Computed values

- EuRuTeO6 (P-31c): r²SCAN mean Eu Bader volume 17.2 Å^3, mean Ru Bader volume 11.5 Å^3, mean Te Bader volume 9.0 Å^3, mean O Bader volume 14.0 Å^3
- ScPd₆Sn (P4/mmm): r²SCAN electronic DOS at the Fermi energy 0.30 per eV per atom
- Rb2BaThO4 (P2/m): r²SCAN effective mass of holes at an angle of 13° to [10−1] 0.73 m0, effective mass of holes at an angle of 11° to [101] 5.5 m0, mh* along b 7.3 m0
- NdTaO₄ (P2/c): r²SCAN mean atomic volume 13.2 Å³ per atom; vs experimental value: NdTaO4 (C2/c): volume = 13.12 Å³/atom (diffraction)
- CsAgTeF₆ (P1): r²SCAN shifted to the HSE06 gap photon energy at which the direct absorption coefficient reaches 1 μm⁻¹ 5.23 eV, calculated absorption onset relative to the band gap 0.11 eV, photon energy at which the direct absorption coefficient reaches 10 μm⁻¹ 6.36 eV, optical absorption coefficient for vertical transitions at a wavelength of 589 nm 0.00 per μm, photovoltaic efficiency limit of a 0.5 μm film from direct optical transitions 0.0 %
- Rh₅IrS₈ (F-43m): r²SCAN nearest-neighbour bond length d(Ir–S) 2.25 angstrom, nearest-neighbour bond length d(Rh–S) 2.26 angstrom
- Sc₂Mg₂PtCuZn₂ (P-4m2): r²SCAN partial DOS of Sc 3d states at EF per eV and Sc atom 1.13, partial DOS of Pt 5d states at EF per eV and Pt atom 0.21, partial DOS of Cu 3d states at EF per eV and Cu atom 0.11, partial DOS of Zn 3d states at EF per eV and Zn atom 0.012
- ordered Zr₁.₅Ti₀.₅Rh (P4/mmm): r²SCAN E_f -0.56 eV per atom
- CsSeO₃F (P2₁/c): r²SCAN electronic band gap at the r2SCAN level without SOC 4.50 eV
- Y₂NiSb₄ (P-4m2): r²SCAN+rVV10 mean Y Bader volume 16.2 Å^3, mean Ni Bader volume 15.3 Å^3, mean Sb Bader volume 31.1 Å^3
- HfTa₂C₂ (Immm): r²SCAN DOS(EF) (with SOC) 0.28 per eV per atom, cohesive energy with SOC 8.03 eV per atom
- Hf₂CBrCl (P3m1): r²SCAN+rVV10 nearest-neighbour bond length d(Hf–C) 2.28 angstrom, nearest-neighbour bond length d(Hf–Cl) 2.65 angstrom, nearest-neighbour bond length d(Hf–Br) 2.77 angstrom
- Na2LiIrBr6 (R3): r²SCAN+rVV10 E_f -1.17 eV per atom
- CsUV₃O₁₁ (P2₁/c): r²SCAN+rVV10 E_f -2.77 eV per atom
- AgP10 (P-1): r²SCAN+rVV10 in-plane effective electron mass m*e,∥ 0.78 m0, electron DOS mass mde 2.3 m0, NC (300 K) 8.9e+19 per cm³, energy separation to the next conduction band 0.01 eV, effective mass of holes 1.5 m0, intralayer hole effective mass 1.5 m0
- Rb2NaVF6 (R-3m): r²SCAN+U effective mass of conduction electrons within the a–b plane 47 m0
- Tl₃ScPu₂Te₆ (C2/m): r²SCAN+rVV10 energy separation to the next valence band of the same spin 0.06 eV
- rhombohedral BN: r²SCAN+rVV10 mean atomic volume 8.8 Å³ per atom; vs experimental value: BN (F-43m): volume = 5.91 Å³/atom (diffraction)
- La2MnZnN (P4/mmm): r²SCAN ratio of absorption cross-section to particle volume for a small sphere suspended in water at wavelengths of 400 to 700 nm 24 μm²/μm³, ratio of absorption cross-section to particle volume for a small sphere suspended in water at wavelengths of 700 to 1350 nm 6.2 μm²/μm³
- AuHf3N2 (P63/mmc): r²SCAN partial DOS of Au 5d states at EF per eV and Au atom 0.16, partial DOS of Hf 5d states at EF per eV and Hf atom 0.81, partial DOS of N 2p states at EF per eV and N atom 0.19
- LaMg₂SnN (P4/mmm): r²SCAN interband ε2 at 3 eV 15, interband ε2 at 5 eV 8.3
- C8H8O14P2Sn4 (P21/c): r²SCAN+rVV10 shifted to the HSE06 gap photon energy at which the direct absorption coefficient reaches 1 μm⁻¹ 3.74 eV, calculated absorption onset relative to the band gap 0.07 eV, photon energy at which the direct absorption coefficient reaches 10 μm⁻¹ 5.10 eV, optical absorption coefficient for vertical transitions at a wavelength of 589 nm 0.00 per μm, photovoltaic efficiency limit of a 0.5 μm film from direct optical transitions 0.4 %
- Ba₃Ca₂(PO₄)₃F (P6₃/m): r²SCAN F 2p orbital occupancy per atom 5.8, occupied F 2p band centre relative to the VBM -2.60 eV
- TaFe₂Pt (I-4m2): r²SCAN avg. Im ε_inter for λ from 800 to 2500 nm 26